triclinic O$_{12}$Pb$_3$Sr$_4$Zr (space group P$\bar{1}$), +1.6% biaxial strain in the (010) plane, other dimensions held by r2SCAN (remark: without LO-TO splitting) → highest phonon wavenumber at q = 0 (without LO–TO splitting) 664 cm⁻¹
cubic As$_4$SnY$_3$ (space group Pm$\bar{3}$m) by PBEsol → ΔH$_f$ -1.1 eV/atom
orthorhombic AgSr$_2$Zn (space group Amm2) by PBEsol (remark: without LO-TO splitting) → highest phonon wavenumber at q = 0 (without LO–TO splitting) 138 cm⁻¹
trigonal LaMgP$_2$Pt$_2$ (space group P$\bar{3}$m1), on the lattice of MgLaNi2P2 by HSEsol → D(E) averaged from about 0.2 eV below to about 0.2 eV above E$_F$ 0.297 states/eV per atom
tetragonal Au$_3$Ta (space group P4/mmm) by PET-MAD-S 1.6 (machine-learned potential) → ΔH$_f$ -0.1 eV/atom
monoclinic Cu$_2$MgSe$_3$SiTe (space group Cm) by N12 → calculated smallest valence-to-conduction band gap at the same k-point 0.925 eV
trigonal AlCsF$_6$Zn (space group P312) by HSE06 → calculated VBM–CBM gap 7.8 eV
tetragonal InIr$_2$Zr (space group P4/mmm) by LAK (remark: doubtful) → avg. Fermi velocity v$_F$ 6.512 10⁵ m/s
tetragonal Bi$_3$SbSc$_4$Se$_4$ (space group I4mm) by PET-OMat-S (machine-learned potential) → ΔH$_f$ -1.0 eV/atom
Ag₂ZnTiS₃Te (space group Cm) by r2SCAN → lowest zone-centre optic mode frequency (negative when imaginary) 48.20 cm⁻¹
tetragonal Al$_2$GaP$_2$Sb (space group I$\bar{4}$m2) by PET-OMat-S (machine-learned potential) → C44 45.64 GPa, Poisson's ratio (Hill) 0.263, Vickers hardness (empirical model) 5.597 GPa, polycrystalline longitudinal elastic wave velocity v$_l$ 5.666 km/s, polycrystalline shear wave velocity 3.216 km/s, θ$_D$^el 370.4 K
orthorhombic Ag$_2$CdHfSe$_2$Te$_2$ (space group Fmm2) by r2SCAN+rVV10 → ΔH$_f$ -0.5 eV/atom
tetragonal Ag$_2$AuIn (space group P4/mmm) by r2SCAN → D(E) averaged from about 0.2 eV below to about 0.2 eV above E$_F$ 0.272 states/eV per atom, avg. Fermi velocity v$_F$ 12.39 10⁵ m/s, G$_{VRH}$ 21.08 GPa, modulus of elasticity (Hill average) 59.12 GPa, C11 121.9 GPa, C12 110.8 GPa
c-zirconium(IV) nitride, -1% biaxial strain in the (001) plane by Hartree-Fock → volume per atom 12 Å^3/atom [lab value: unstrained Zr3N4 (I-43d): volume = 10.94 Å³/atom (diffraction)]
trigonal AsGeMo (space group P3$_2$12) by MACE-MPA-0 (machine-learned potential) (remark: without LO-TO splitting) → highest phonon wavenumber at q = 0 (without LO–TO splitting) 178 cm⁻¹
trigonal Se$_2$SnTe$_2$Zr (space group P3m1) by LDA → volume per atom 26 Å^3/atom
orthorhombic GaMoO$_4$ (space group Cmmm) by PBEsol → volume per atom 10 Å^3/atom
rhombohedral CdNZr$_2$ (space group R3m) by PBEsol → ΔH$_f$ -1.1 eV/atom
L12 Fe$_3$Pt, +3% biaxial strain in the (111) plane, other dimensions held by SCAN → net magnetic moment μ 2.4 μB per atom [lab value: unstrained Fe0.75Pt0.25 (Pm-3m): saturation moment per atom = 2.15 μB]
tetragonal F$_4$La$_2$S$_2$Sr (space group I4/mmm), +1% biaxial strain in the (001) plane, other dimensions held by evGW@r2SCAN → calculated smallest valence-to-conduction band gap at the same k-point 4.526 eV
trigonal InMgPdSn (space group P3m1) by PBEsol → θ$_D$^el 232.0 K
Fe3MgSn2 (space group P6/mmm) by MACE-MPA-0 (machine-learned potential) → C44 48.14 GPa, Poisson's ratio (Hill) 0.295, polycrystalline longitudinal elastic wave velocity v$_l$ 4.727 km/s, polycrystalline shear wave velocity 2.548 km/s, θ$_D$^el 323.7 K
tetragonal AuPd$_3$ (space group I4/mmm) by PET-OMat-S (machine-learned potential) (remark: without LO-TO splitting) → highest phonon wavenumber at q = 0 (without LO–TO splitting) 193 cm⁻¹
MgAg5 (space group F-43m) by HSE06 → D(E) averaged from about 0.2 eV below to about 0.2 eV above E$_F$ 0.319 states/eV per atom